Computed values

perovskite gadolinium scandium oxide, +3% uniaxial strain along [100]; HSE; volume 12.6 Å³ per atom [experiment: unstrained GdScO3 (Pnma): volume 12.47 Å³/atom (diffraction)]
HfTa2CN2 [I4mm]; GGA-PBEsol; lowest optical phonon at the zone centre (negative if imaginary) 109.2 cm⁻¹
SrAg2SiS4 [I222]; GGA-PBEsol (remark: without LO-TO splitting); top optical phonon 508 cm⁻¹
Rb4SeTe [P4/mmm]; GGA-PBEsol; volume 45.9 Å³ per atom
Nb7Ta [I4/mmm]; GFN1-xTB (tight binding); elastic constant C44 48.01 GPa; Poisson's ratio (Hill average) 0.335; longitudinal speed of sound in a polycrystal 4.293 km/s; transverse speed of sound in a polycrystal 2.140 km/s; elastic Debye temperature 269.1 K
Ge13C [I-4m2]; AM05; density of states within about 0.4 eV of the Fermi level 0.085 states/eV per atom
Mg2CdTeSe2 [Cc]; GGA-PBEsol; transverse speed of sound in a polycrystal 1.808 km/s; elastic Debye temperature 197.3 K
Ga3NPSb [P3m1]; r2SCAN+D3(BJ); computed band gap 0.00 eV
BaSrAg2P2 [P-3m1], -3.6% biaxial strain in the (0001) plane; GGA-PBEsol (remark: without LO-TO splitting); top optical phonon 291 cm⁻¹
Zn2SnGeN4 [I-4]; r²SCAN; mean electron mass 0.12 electron masses
CsRbTeF4Br2 [I-4m2]; r²SCAN; computed band gap 2.67 eV
C15 LaIr2; AM05+U; volume 18.5 Å³ per atom [experiment: volume 18.92 Å³/atom (diffraction)]